Computed values

crystal & space group & case & experimental value & method & remark & result \\
\hline
Mn2AlO4 & Imma & +1.5% biaxial strain in the (001) plane, other dimensions held & - & DFT-PBE & - & computed energy gap 0.00 eV \\
cubic NiHfSi & F$\bar{4}$3m, #216 & -3% biaxial strain in the (001) plane & - & DFT-r2SCAN & - & hole effective mass (harmonic mean over directions) 0.581 m_e \\
tetragonal ordered In$_{0.5}$Al$_{0.5}$Sb & P$\bar{4}$m2, #115 & +1% biaxial strain in the (110) plane & - & B3LYP & - & computed E$_{g}$^dir 1.489 eV \\
orthorhombic AlFeCsF$_{6}$ & Imma, #74 & - & - & PBE+U & - & unit-cell edge length a 7.252 Å; lattice parameter b 7.388 Å; unit-cell parameter c 10.41 Å \\
monoclinic Nb$_{4}$Ta$_{2}$C$_{3}$ & C2/m, #12 & C2/m order with 39% unlike pairs & - & SevenNet-0 (machine-learned potential) & - & E$_{form}$ -0.57 eV/atom \\
monoclinic ordered Sn$_{0.25}$Ge$_{0.75}$Te & C2/m, #12 & -1.2% uniaxial strain along [100] & - & DFT-r2SCAN & - & unit-cell edge length a 14.06 Å; lattice parameter b 4.311 Å; unit-cell parameter c 7.479 Å; density 6.306 g/cm3; mean nearest-neighbor separation 2.970 Å; min. Ge–1NN distance 2.930 Å \\
NbSe2 & - & sheet, +0.5% uniaxial strain in its plane, at right angles to a shortest lattice vector & - & DFT-PBE & - & lowest zone-centre optic mode frequency (negative when imaginary) 124.1 cm-1 \\
tetragonal GeO$_{2}$ & I4/m, #87 & - & GeO2 (rutile, P42/mnm): band gap 4.6 eV (single crystal, spectroscopic ellipsometry) & HSE06@PBE & - & computed energy gap 4.42 eV \\
hexagonal MoPI & P$\bar{6}$m2, #187 & at 6 GPa & - & PBE+D3(BJ) & - & V/N 18.5 Å³ per atom \\
monoclinic ordered Hf$_{0.25}$Ti$_{0.75}$Si & Pm, #6 & - & - & optB86b-vdW & - & electronic DOS in a window of about ±0.2 eV centered on the Fermi energy 0.299 states/eV per atom \\
monoclinic MnCl$_{2}$ & C2/m, #12 & -1% biaxial strain in the (001) plane & - & rev-vdW-DF2 & doubtful & hole effective mass (harmonic mean over directions) 2.026 m_e \\
monoclinic SnSSe & Pc, #7 & - & - & DFT-PBEsol & - & energy relative to the I212121 ordering 0.822 meV per atom \\
LiNaClBr & R3m & +3% biaxial strain in the (0001) plane, other dimensions held & - & DFT-PBE & - & computed energy gap 4.39 eV \\
rhombohedral Ni$_{3}$Ag$_{2}$P & R$\bar{3}$m, #166 & - & - & PET-OMat-S (machine-learned potential) & - & E$_{form}$ -0.11 eV/atom \\
tetragonal SnPbBa$_{2}$O$_{6}$ & P4/mmm, #123 & - & - & MACE-MPA-0 (machine-learned potential) & without LO-TO splitting & highest phonon wavenumber at q = 0 (without LO–TO splitting) 608 cm-1 \\
GaAs & - & +3% biaxial strain in the (001) plane, other dimensions held & unstrained GaAs (sphalerite, F-43m): band gap 1.43 eV (at Γ) & DFT-r2SCAN & - & computed E$_{g}$^dir 0.381 eV \\
4H-Si & - & - & Si (Fd-3m): volume 20.02 Å³/atom (300 K, diffraction) & PET-OMat-S (machine-learned potential) & - & V/N 20.4 Å³ per atom \\
TiNbMoSi6 & P2 & +2.25% biaxial strain in the (001) plane & - & MACE-MPA-0 (machine-learned potential) & - & V/N 14.5 Å³ per atom \\
cubic ordered HgSe$_{0.75}$S$_{0.25}$ & P$\bar{4}$3m, #215 & on the lattice of Cd4Se3S & - & PET-OMat-S (machine-learned potential) & without LO-TO splitting & highest phonon wavenumber at q = 0 (without LO–TO splitting) 226 cm-1 \\
orthorhombic ZrSc$_{2}$As$_{2}$Se$_{2}$ & Pmmm, #47 & +4.5% biaxial strain in the (010) plane & - & DFT (LDA) & - & electronic DOS in a window of about ±0.2 eV centered on the Fermi energy 0.469 states/eV per atom \\
w-BAs & - & - & - & DFT-PBEsol & - & single-crystal elastic constant C33 375.4 GPa; single-crystal elastic constant C44 107.1 GPa \\
rhombohedral TiBaO$_{3}$ & R3m, #160 & -2% uniaxial strain along [0001] & unstrained TiBaO3 (P4mm): density 5.9 g/cm³ (single crystal, given as specific gravity); unstrained TiBaO3 (rhombohedral, R3m): a = 5.656, c = 6.951 Å (hexagonal axes) & DFT-PBE & - & unit-cell edge length a 5.760 Å; unit-cell parameter c 6.955 Å; density 5.814 g/cm3; mean nearest-neighbor separation 2.062 Å; min. Ba–1NN distance 2.783 Å; distance from barium to the furthest atom in its first coordination sphere 2.926 Å \\
tetragonal Nb$_{2}$SrPbO$_{6}$ & P4/mmm, #123 & -1.2% biaxial strain in the (001) plane & - & DFT-r2SCAN & - & V/N 13.1 Å³ per atom \\
trigonal ordered In$_{0.75}$Ga$_{0.25}$N & P3m1, #156 & +2.4% biaxial strain in the (10-10) plane & - & vdW-DF-cx & - & V/N 15.3 Å³ per atom \\
WS2 & - & sheet, +3.2% uniaxial strain in its plane, at right angles to a shortest lattice vector & - & DFT-PBE & - & E$_{vac}$ − E$_{CBM}$ 4.10 eV \\
cubic AlMoWNi & F$\bar{4}$3m, #216 & - & - & SevenNet-l3i5 (machine-learned potential) & - & E$_{form}$ 0.00 eV/atom \\
cubic NaSi$_{2}$ & P4$_{1}$32, #213 & - & - & DFT-r2SCAN & - & V/N 21.5 Å³ per atom \\
GdIn3 & Pm-3m & - & a = 4.606 Å (powder, 297 K, X-ray diffraction) & DFT-PBEsol & - & density 8.657 g/cm3; mean nearest-neighbor separation 3.240 Å; unit-cell edge length a 4.583 Å; mean distance d$_{avg}$ of the 12 nearest atoms from the Gd site 3.240 Å \\
trigonal ordered In$_{0.5}$Al$_{0.5}$N & P3m1, #156 & -0.5% biaxial strain in the (0001) plane & - & LAK & - & V/N 13.2 Å³ per atom \\
tetragonal CsO$_{2}$ & - & at 0.5 GPa & - & DFT-PBE & - & electronic DOS in a window of about ±0.2 eV centered on the Fermi energy 2.212 states/eV per atom; mean Fermi velocity ⟨v$_{F}$⟩ 0.867 10⁵ m/s; Drude plasma energy ħω_p averaged over directions 1.696 eV; free-carrier plasma energy in the ab plane 1.292 eV; c-axis Drude plasma frequency 2.300 eV; direction-averaged ρλ 15.04 10⁻¹⁶ Ω m² \\
C15 Cr$_{2}$Nb & Fd$\bar{3}$m, #227 & +2.4% biaxial strain in the (001) plane & - & DFT-PBE & - & computed energy gap 0.00 eV \\
hexagonal In$_{3}$Y$_{2}$Mg$_{3}$ & P$\bar{6}$m2, #187 & - & - & PET-OMat-S (machine-learned potential) & - & E$_{form}$ -0.04 eV/atom \\